Simulation summary

We ran DFT-PBEsol on AgAuSn8 (C222) (remark: without LO-TO splitting) and found that its highest phonon wavenumber at q = 0 (without LO–TO splitting) is 148 1/cm.
When a freestanding sheet of TaO2 is calculated with DFT-PBEsol (remark: without LO-TO splitting), the highest phonon wavenumber at q = 0 (without LO–TO splitting) is 612 1/cm.
When Hf4W2BN (P-3m1, trigonal) is calculated with MACE-MPA-0 (machine-learned potential) (remark: without LO-TO splitting), the highest phonon wavenumber at q = 0 (without LO–TO splitting) is 448 1/cm.
We ran optB88-vdW on NiAs-type MoN (P63/mmc, hexagonal) (remark: without LO-TO splitting) and found that its highest phonon wavenumber at q = 0 (without LO–TO splitting) is 608 1/cm.
We ran DFT-PBEsol on ZrPtGe (F-43m, cubic) (remark: without LO-TO splitting) and found that its highest phonon wavenumber at q = 0 (without LO–TO splitting) is 213 1/cm.
We ran SevenNet-0 (machine-learned potential) on CuZnO2 (P3m1, trigonal) (remark: without LO-TO splitting) and found that its highest phonon wavenumber at q = 0 (without LO–TO splitting) is 445 1/cm.
When 1T-HfSe2 (P-3m1, trigonal) (biaxial ε∥ = -1.5%, (0001) plane) is calculated with CHGNet 0.3.0+D3(BJ) (machine-learned potential) (remark: without LO-TO splitting), the highest phonon wavenumber at q = 0 (without LO–TO splitting) is 207 1/cm.
When CSi15 (Amm2) is calculated with PET-OMAD-S (machine-learned potential) (remark: without LO-TO splitting), the highest phonon wavenumber at q = 0 (without LO–TO splitting) is 665 1/cm.
We ran MACE-MPA-0 (machine-learned potential) on WMo (Cmmm, orthorhombic) (+1.5% [001] uniaxial strain) (remark: without LO-TO splitting) and found that its highest phonon wavenumber at q = 0 (without LO–TO splitting) is 222 1/cm.
When RuAs4 (P21/c, monoclinic) is calculated with PET-MAD-S 1.6 (machine-learned potential) (remark: without LO-TO splitting), the highest phonon wavenumber at q = 0 (without LO–TO splitting) is 278 1/cm.
When hexagonal ZnTe (P63mc, hexagonal) is calculated with DFT-PBE (remark: without LO-TO splitting), the highest phonon wavenumber at q = 0 (without LO–TO splitting) is 171 1/cm. In the lab, ZnTe (zinc blende, F-43m) shows a highest zone-centre phonon of 177 cm⁻¹ (single crystal, 300 K, off-resonance Raman).
When LiAgF2 (P4/mmm, tetragonal) is calculated with SevenNet-0 (machine-learned potential) (remark: without LO-TO splitting), the highest phonon wavenumber at q = 0 (without LO–TO splitting) is 352 1/cm.